{"formula": "orthorhombic FeCo", "sg": "Cmmm", "case": "ε_[100] = +1.5%, uniaxial", "measured": "unstrained FeCo (Pm-3m): volume 11.66 Å³/atom (diffraction)", "xc": "PET-OMat-S (machine-learned potential)", "volume [Å³ per atom]": 11.4}
{"formula": "orthorhombic Nb2Ti3C2N3", "sg": "Imm2", "xc": "PBEsol", "density of states within about 0.2 eV of the Fermi level [states/eV per atom]": 0.389}
{"formula": "BaCaHf2O6", "sg": "I-42m", "xc": "PBE", "hole mass (harmonic mean over directions) [m_e]": 1.253}
{"formula": "trigonal TaCr3CN3", "sg": "P3m1", "xc": "PET-OMat-S (machine-learned potential)", "remark": "without LO-TO splitting", "highest zone-center phonon frequency [cm⁻¹]": 703}